We ran DFT (r2SCAN) on neutral interstitial O in zinc-blende BiGa (32-atom cell) (remark: doubtful) and found that its density of states within about 0.4 eV of the Fermi energy is 0.201 states/eV per atom.

We ran DFT (PBE) on BeGeAs2 (R3m) and found that its density of states within about 0.4 eV of the Fermi energy is 0.065 states/eV per atom.

When HfZrSe2Te2 (P-3m1) is calculated with r2SCAN+rVV10 (remark: doubtful), the density of states within about 0.4 eV of the Fermi energy is 0.215 states/eV per atom.

We ran DFT (PBEsol) on C2Ge2SiSn3 (P3m1) and found that its density of states within about 0.4 eV of the Fermi energy is 0.211 states/eV per atom.

We ran DFT (PBEsol) on Cu at the Ni position in L10 FeNi (6.25% Cu) and found that its density of states within about 0.4 eV of the Fermi energy is 0.802 states/eV per atom, its spin polarisation in the vicinity of the Fermi level is -31.46 %, its total spin moment ms of the cell is 50.2 μ_B and its maximum spin magnetic moment on a single atom is 2.542 μ_B.

We ran LAK on a neutral Si vacancy in TiTaSi2 (R-3m) (28-atom cell) and found that its density of states within about 0.4 eV of the Fermi energy is 0.456 states/eV per atom.

We ran DFT-LDA on Li at the Au position (site 1 of 2) in AuIn2Sn2 (C2) (1 in 6) and found that its density of states within about 0.4 eV of the Fermi energy is 0.417 states/eV per atom.

When Ti2NbN3 (I4/mmm) is calculated with DFT (PBEsol), the density of states within about 0.4 eV of the Fermi energy is 0.432 states/eV per atom.

When Hf3N4Ti (R-3m) is calculated with rSCAN, the density of states within about 0.4 eV of the Fermi energy is 0.322 states/eV per atom.

We ran DFT (PBE) on IrO4Ru (Cmmm) and found that its density of states within about 0.4 eV of the Fermi energy is 0.525 states/eV per atom, its Γ-point frequency of the computational cell's topmost phonon branch is 684.4 cm^-1, its orientationally averaged unscreened plasma frequency is 3.294 eV, its direction-averaged ρλ is 14.46 10⁻¹⁶ Ω m² and its formation energy referenced to the P42/mnm phases of RuO2 and IrO2 is -11.81 meV per atom.

We ran RPBE on SiGe (Iba2) (remark: doubtful) and found that its density of states within about 0.4 eV of the Fermi energy is 0.140 states/eV per atom.

When a 2D sheet of PtSSe is calculated with DFT (PBEsol), the density of states within about 0.4 eV of the Fermi energy is 0.005 states/eV per atom.

When Cd substituting for Al in GaAlNAs (P3m1) (under -1% of biaxial strain in the (0001) plane (on the ordered crystal's own axes), 1 in 9) is calculated with DFT-LDA, the density of states within about 0.4 eV of the Fermi energy is 0.159 states/eV per atom.

We ran PBEsol+D3(BJ) on Bi at the Sb position in AuSb2 (Pa-3) (1 in 16) and found that its density of states within about 0.4 eV of the Fermi energy is 0.405 states/eV per atom.

We ran DFT (PBEsol) on a neutral Nb-on-W antisite in TaNbW2 (P2/m) (32-atom cell) and found that its density of states within about 0.4 eV of the Fermi energy is 0.694 states/eV per atom.

When neutral Mo on the Zr site in MoN2Zr (P-6m2) (36-atom cell) is calculated with rev-vdW-DF2, the density of states within about 0.4 eV of the Fermi energy is 0.343 states/eV per atom.

We ran LAK on a neutral Rh self-interstitial in face-centered cubic Rh (27-atom cell) and found that its density of states within about 0.4 eV of the Fermi energy is 1.229 states/eV per atom.

We ran DFT (r2SCAN) on Pb at the Ti position in N3Ti2Zr (I4/mmm) (1 in 10) and found that its density of states within about 0.4 eV of the Fermi energy is 0.364 states/eV per atom.

We ran DFT (PBEsol) on a neutral P vacancy in InB2P2As (I-4m2) (30-atom cell) and found that its density of states within about 0.4 eV of the Fermi energy is 0.185 states/eV per atom.

When MoSSe3Ti (P3m1) is calculated with PBE+D3(BJ), the density of states within about 0.4 eV of the Fermi energy is 0.264 states/eV per atom.

In the lab, Ir (Fm-3m) shows a product of resistivity and mean free path of 3.8 10⁻¹⁶ Ω m² (film, 295 K, by Fuchs' model, Fuchs-Sondheimer fit of resistivity against thickness). When face-centered cubic Ir is calculated with DFT (r2SCAN), the density of states within about 0.4 eV of the Fermi energy is 0.949 states/eV per atom, the orientationally averaged unscreened plasma frequency is 10.55 eV and the direction-averaged ρλ is 3.768 10⁻¹⁶ Ω m².

When rock-salt HfN (Fm-3m) is calculated with LDA (VWN), the density of states within about 0.4 eV of the Fermi energy is 0.296 states/eV per atom.

We ran vdW-DF2 on Cd at the In position in AuInTe2 (P3m1) (1 in 9) and found that its density of states within about 0.4 eV of the Fermi energy is 0.192 states/eV per atom.

We ran DFT (r2SCAN) on Ga6AsP2Sb3 (P31m) and found that its density of states within about 0.4 eV of the Fermi energy is 0.043 states/eV per atom.

When Ge (Ia-3) is calculated with GFN1-xTB (tight binding), the density of states within about 0.4 eV of the Fermi energy is 0.204 states/eV per atom.

When breithauptite (NiSb) is calculated with r2SCAN+rVV10, the density of states within about 0.4 eV of the Fermi energy is 0.476 states/eV per atom.

When Pd at the Ir position in IrLaSi3 (I4mm) (1 in 5) is calculated with r2SCAN+SOC, the density of states within about 0.4 eV of the Fermi energy is 0.299 states/eV per atom.

We ran DFT (PBEsol) on Li at the Hg position in GeHgN2 (P3m1) (25% Li) and found that its density of states within about 0.4 eV of the Fermi energy is 0.238 states/eV per atom.

When a neutral N vacancy in Ga2NP (P3m1) (36-atom cell) is calculated with DFT (PBEsol), the density of states within about 0.4 eV of the Fermi energy is 0.154 states/eV per atom.

We ran DFT (r2SCAN) on LuAl3 (P63/mmc) and found that its density of states within about 0.4 eV of the Fermi energy is 0.325 states/eV per atom.

When tistarite (O3Ti2) is calculated with DFT (PBE) (remark: doubtful), the density of states within about 0.4 eV of the Fermi energy is 0.504 states/eV per atom.

We ran PBE+D3(BJ) on TaTe4Zr (P2/m) and found that its density of states within about 0.4 eV of the Fermi energy is 0.506 states/eV per atom.